Computed values

crystal	space group	case	functional	remark	result	expt.
NbW2CN2	Cm	(001)-plane biaxial strain: +0.75%	DFT (PBEsol)	-	average DOS within approximately ±0.2 eV of the Fermi level 0.304 states/eV per atom; total energy per atom referenced to zero strain 2.632 meV per atom; avg. in-plane stress (+ = tension) 5.501 GPa	-
Si3C2Ge	Cm	(001)-plane biaxial strain: -0.75%	r2SCAN meta-GGA	-	calculated band gap 0.00 eV	-
fluorite-type CoSi2	Fm-3m	-1% biaxial strain in the (111) plane	GFN1-xTB (tight binding)	-	total energy per atom referenced to zero strain 1.875 meV per atom; avg. in-plane stress (+ = tension) -2.313 GPa	-
NiSi	Pmmn	uniaxial strain ε = +2.4% along [010]	r2SCAN meta-GGA	-	calculated band gap 0.00 eV	unstrained NiSi (Pnma): band gap = 0 eV (a metal, no gap)
LiSbS3	R3c	-	DFT (PBEsol)	-	average volume per atom 19.8 Å3/atom	-
LaY2ScO6	P3m1	-	DFT (PBE)	-	average volume per atom 13.9 Å3/atom	-
Mg2CdZn2O5	R3m	R3m site ordering, fraction of unlike pairs = 10%	DFT (PBE)	-	average volume per atom 13.2 Å3/atom	-
NiSi2	Fm-3m	+1.8% shear strain between [001] and [110]	GFN1-xTB (tight binding)	-	total energy per atom referenced to zero strain 0.360 meV per atom; shear stress 0.359 GPa	-
Hg2SSe	P-4m2	-	CHGNet 0.3.0 (machine-learned potential)	-	bulk modulus B 44 GPa	-
HfCoPt6	P4/mmm	-	vdW-DF-cx	doubtful: it includes the strain energy of another functional's geometry	formation energy -0.56 eV per atom	-
WMoSSe3	P3m1	-	PBE+D3(BJ)	-	formation energy -0.69 eV per atom	-
TaWO4	Cmmm	-	r2SCAN meta-GGA	-	ρ_calc 10.37 g/cm^3; mean nearest-neighbor separation 1.993 Å; unit cell dimension a 7.023 Å; lattice parameter b 7.069 Å; unit-cell edge length c 2.766 Å; mean distance between the tungsten site and the 6 closest atoms 2.031 Å	-
LaFePtSn2	I-4m2	-	DFT (PBE)	-	formation energy -0.49 eV per atom	-
CuAu-I ordered InGaAs2	P-4m2	-	SevenNet-0 (machine-learned potential)	-	wavenumber of the lowest-lying optical phonon at the Brillouin zone centre (negative if imaginary) 69.01 cm-1	-
Sr2NbSnO6	I4/m	-	DFT (PBEsol)	-	ρ_calc 5.881 g/cm^3; mean nearest-neighbor separation 2.128 Å; unit cell dimension a 5.717 Å; unit-cell edge length c 8.341 Å; mean distance between the niobium site and the 6 closest atoms 1.997 Å	-
VN	P-6m2	using the WN cell parameters	DFT (PBE)	doubtful	average DOS within approximately ±0.2 eV of the Fermi level 0.141 states/eV per atom	-
ZrPN3	Amm2	-	DFT (PBEsol)	-	bulk modulus B 170 GPa	-
Ga6AlInP8	Pm	-	DFT (PBE)	-	average volume per atom 21.5 Å3/atom	-
Sr2TiFeO6	Fm-3m	-	r2SCAN meta-GGA	doubtful: the run may have ended in a false, metastable or unconverged electronic or spin state	ρ_calc 5.483 g/cm^3; mean nearest-neighbor separation 2.062 Å; unit cell dimension a 7.687 Å; mean distance between the titanium site and the 6 closest atoms 1.953 Å	-
V3Co2Ni2C7	Cmcm	-	DFT (PBE)	-	net magnetization 0.00 Bohr magnetons per atom	-
HgZn2Sn3P6	P-4m2	+2% biaxial strain in the (110) plane	PET-MAD-S 1.6 (machine-learned potential)	-	average volume per atom 24.0 Å3/atom	-
H2NiO2	P-3m1	at 2 GPa	LDA+U	-	calculated band gap 3.48 eV	H2NiO2 (P-3m1): optical gap = 3.7 eV (approximate, p-type, discharged electrode material, optical absorption)
rock-salt LiBr	-	-	DFT (PBEsol)	-	average volume per atom 19.8 Å3/atom	volume = 20.81 Å³/atom (diffraction)
Ni9Sn2Sb	I4/mmm	-	DFT (PBE)	doubtful: the average over energy may be far from the value at the Fermi level itself, and can even change the other way	average DOS within approximately ±0.4 eV of the Fermi level 0.865 states/eV per atom	-
Cd2SSe	Cm	-	DFT (PBE)	-	average volume per atom 27.9 Å3/atom	-
PdTe2	P-3m1	-	rev-vdW-DF2	-	ρ0λ within the basal plane 12.39 10⁻¹⁶ Ω m²	-
Si4CGe3	Amm2	-	DFT (PBEsol)	-	average volume per atom 18.3 Å3/atom	-
Ti4Cu5Ni	P4/mmm	on the lattice of Ti4Co5Ni	DFT (PBEsol)	doubtful	net magnetization 0.25 Bohr magnetons per atom	-
Li2MgPbGe2	R3m	-	DFT (PBE)	-	average volume per atom 22.6 Å3/atom	-
Li2Zn	I4/mmm	-	r2SCAN meta-GGA	-	average DOS within approximately ±0.2 eV of the Fermi level 0.364 states/eV per atom; mean Fermi speed 8.398 10⁵ m/s	-
AlTaO4	I-4m2	-	DFT-LDA	-	single-crystal elastic constant C33 236.3 GPa; single-crystal elastic constant C44 55.75 GPa; ν (Hill average) 0.336; longitudinal wave velocity of the polycrystalline aggregate 6.698 km s⁻¹; transverse sound velocity vt of the polycrystalline aggregate 3.329 km s⁻¹; Debye temperature (elastic) 496.3 K	-
wurtzite MgTe	-	at 3 GPa	DFT (PBE)	without LO-TO splitting	highest-frequency Γ mode without LO–TO splitting 278 cm-1	-